Computed values

DFT-r2SCAN predicts that Ru₃Ge₄Sb₃ (Im3̄m) has an atomic volume of 18.2 A^3/atom. DFT-r2SCAN predicts that Ti₂AgGdO₆ (Pmn2₁) has an atomic volume of 11.4 A^3/atom. DFT-r2SCAN predicts that MgSi₈N₁₀ (C2/m) has an atomic volume of 13.7 A^3/atom. DFT-r2SCAN gives SrSb₂Te₂Se₈ (C222₁) (no spin) an atomic volume of 31.8 A^3/atom. DFT-r2SCAN gives WTaB₂ (I4̄m2) an atomic volume of 10.8 A^3/atom. DFT-r2SCAN gives Rh₂Co₃Fe₃ (P4/mmm) an atomic volume of 12.3 A^3/atom. r2SCAN+rVV10 predicts that Pb₆Tl₂ThSr₃ (P3̄m1) has an atomic volume of 32.8 A^3/atom. DFT-r2SCAN gives Ta₂YO₅N (P2₁) an atomic volume of 12.3 A^3/atom. DFT-r2SCAN gives Ru₃Hf₃SiAs₂ (P6̄2m) an atomic volume of 15.8 A^3/atom. r2SCAN+rVV10 predicts that Ag₂NOF₇ (P2₁) has an atomic volume of 13.2 A^3/atom. DFT-PBEsol gives BeYSi (P6₃/mmc) an atomic volume of 17.0 A^3/atom. DFT-r2SCAN predicts that karrooite (magnesium dititanate) has an atomic volume of 11.3 A^3/atom. In the lab, it shows a volume of 11.37 Å³/atom (diffraction). DFT-r2SCAN gives GaNi₄Zr₄Ge₂As (I4̄2m) an atomic volume of 16.8 A^3/atom. DFT-r2SCAN gives Zn₂SrO₃ (Immm) an atomic volume of 12.3 A^3/atom. DFT-r2SCAN predicts that SnGa₂ZnAs₄ (I4̄2m) has an atomic volume of 24.0 A^3/atom. r2SCAN+rVV10 predicts that BiP (R3m) has an atomic volume of 25.5 A^3/atom. DFT-r2SCAN predicts that In₄Rb₉As₇ (P1̄) has an atomic volume of 35.5 A^3/atom. DFT-r2SCAN predicts that LiCa2Al (Fm-3m) has an atomic volume of 27.6 A^3/atom. DFT-r2SCAN predicts that Al₄NiYSi₂ (R3̄m) has an atomic volume of 18.1 A^3/atom. DFT-r2SCAN predicts that SnMoO4 (I41/a) has an atomic volume of 14.2 A^3/atom. r2SCAN+rVV10 predicts that phosphorus trifluoride (PF₃) (Pna2₁) has an atomic volume of 16.3 A^3/atom. r2SCAN+rVV10 gives IrMg₂As (F4̄3m) an atomic volume of 15.8 A^3/atom. r2SCAN+U gives Ni₄CaO₈ (R3̄m) an atomic volume of 11.9 A^3/atom. DFT-r2SCAN gives BiCsS₂ (C2/c) an atomic volume of 38.2 A^3/atom. r2SCAN+rVV10 predicts that Ba₂SbF₇ (P2₁/c) has an atomic volume of 16.1 A^3/atom. r2SCAN+rVV10 gives TlCs₂As₃P₄ (Pnma) an atomic volume of 30.9 A^3/atom. rev-vdW-DF2 predicts that SnKS₂ (P6₃/mmc) has an atomic volume of 25.4 A^3/atom. Experimentally, SnKS2 (R-3m) has a volume of 24.89 Å³/atom (diffraction). DFT-r2SCAN gives 2H-NbLiSe₂ an atomic volume of 18.2 A^3/atom. DFT-r2SCAN gives NaGeB₃ (R3̄m) an atomic volume of 12.3 A^3/atom. DFT-r2SCAN predicts that AgLiGe₂Cl₆ (Pa3̄) has an atomic volume of 25.2 A^3/atom. r2SCAN+rVV10 predicts that Be₇Zn₂HgTe₁₀ (C2) has an atomic volume of 24.7 A^3/atom. r2SCAN+U gives Cs₃NiO₄ (P1̄) an atomic volume of 24.0 A^3/atom.